DFT results

Within r2SCAN+D3(BJ), octafluoronaphthalene (C10F8) (at a pressure of 1 GPa) is found to have a lattice parameter a of 8.606 Å, a lattice constant b of 6.068 Å, a unit-cell edge length c of 8.410 Å, a density ρ of 2.242 g/cm³, a mean nearest-neighbour (NN) spacing of 1.338 Å and a smallest first-neighbour distance of carbon of 1.324 Å. Within r2SCAN+D3(BJ), niobium diselenide (space group P63/mmc) is found to have a lattice parameter a of 3.470 Å, a unit-cell edge length c of 25.02 Å, a density ρ of 6.388 g/cm³ and a mean nearest-neighbour (NN) spacing of 2.597 Å. As measured, it has a = 3.44, c = 25.24 Å (4H, phase reported at Nb excess x 0.05-0.17). As measured, NbSe2 (hexagonal, P63/mmc) has a density of 6.3 g/cm³ (298 K). Within r2SCAN+D3(BJ), C16H11ClO (space group P1) is found to have a lattice parameter a of 3.826 Å, a lattice constant b of 6.416 Å, a unit-cell edge length c of 12.08 Å, a density ρ of 1.472 g/cm³, a mean nearest-neighbour (NN) spacing of 1.168 Å and a smallest first-neighbour distance of chlorine of 1.735 Å. Experimentally, it has a = 3.865, b = 6.523, c = 12.17 Å (single crystal, 100 K, single-crystal X-ray diffraction, on the paper's own axes). Within DFT (r2SCAN), Cd2GeN4Si (space group I-42m) (+1.5% isotropic strain within the (001) plane) is found to have a lattice parameter a of 4.452 Å, a unit-cell edge length c of 10.21 Å, a density ρ of 6.263 g/cm³, a mean nearest-neighbour (NN) spacing of 1.910 Å, a smallest first-neighbour distance of nitrogen of 1.778 Å and a longest N–neighbour distance in the first coordination sphere of 1.906 Å. Within DFT (r2SCAN), Ag4TeO5 (space group I4) is found to have a lattice parameter a of 7.249 Å, a unit-cell edge length c of 5.226 Å, a density ρ of 7.729 g/cm³ and a mean nearest-neighbour (NN) spacing of 2.099 Å. Within DFT (r2SCAN), CrMn3Mo4 (space group P4/mmm) (remark: doubtful) is found to have a lattice parameter a of 3.034 Å, a unit-cell edge length c of 12.26 Å, a density ρ of 8.841 g/cm³, a mean nearest-neighbour (NN) spacing of 2.628 Å, a smallest first-neighbour distance of chromium of 2.601 Å and a longest Cr–neighbour distance in the first coordination sphere of 2.601 Å. rock-salt indium monotelluride ([111] axis strained uniaxially by +1.2%) was studied in DFT (r2SCAN), where its lattice parameter a equals 6.240 Å, its density ρ equals 6.629 g/cm³, its mean nearest-neighbour (NN) spacing equals 3.120 Å, its smallest first-neighbour distance of indium equals 3.120 Å, its longest In–neighbour distance in the first coordination sphere equals 3.120 Å and its mean ε_trans equals -0.404 %. In the lab, unstrained InTe (cubic rocksalt, Fm-3m) shows a = 6.18 Å (300 K, powder X-ray diffraction). In the lab, unstrained InTe (tetragonal, I4/mcm) shows a density of 6.29 g/cm³. Within DFT (r2SCAN), Al5As2N2P (space group R3m) (R3m site ordering, fraction of unlike pairs = 40%) is found to have a lattice parameter a of 3.615 Å, a unit-cell edge length c of 44.96 Å, a density ρ of 3.365 g/cm³ and a mean nearest-neighbour (NN) spacing of 2.123 Å. Within DFT (r2SCAN), MnMoP2 (space group P63/mmc) is found to have a lattice parameter a of 3.258 Å, a unit-cell edge length c of 12.03 Å, a density ρ of 6.394 g/cm³ and a mean nearest-neighbour (NN) spacing of 2.385 Å. C5H4O3 (space group P21/c) (at 2 GPa) was studied in HSE06+D3, where its lattice parameter a equals 4.939 Å, its lattice constant b equals 5.647 Å, its unit-cell edge length c equals 15.19 Å, its density ρ equals 1.760 g/cm³, its mean nearest-neighbour (NN) spacing equals 1.138 Å and its smallest first-neighbour distance of carbon equals 1.073 Å. When C5H4O3 (P21/c) is measured, a = 5.108, b = 5.854, c = 16.014 Å (120 K, X-ray diffraction, on the paper's own axes). Au4Ba3La (space group P4/mmm) was studied in DFT (r2SCAN), where its lattice parameter a equals 3.917 Å, its unit-cell edge length c equals 15.85 Å, its density ρ equals 9.139 g/cm³ and its mean nearest-neighbour (NN) spacing equals 3.335 Å. Al6InP7 (space group R3m) was studied in hybrid DFT (HSE06), where its lattice parameter a equals 3.909 Å, its unit-cell edge length c equals 67.12 Å, its density ρ equals 2.767 g/cm³, its mean nearest-neighbour (NN) spacing equals 2.375 Å, its smallest first-neighbour distance of aluminum equals 2.351 Å and its longest Al–neighbour distance in the first coordination sphere equals 2.386 Å.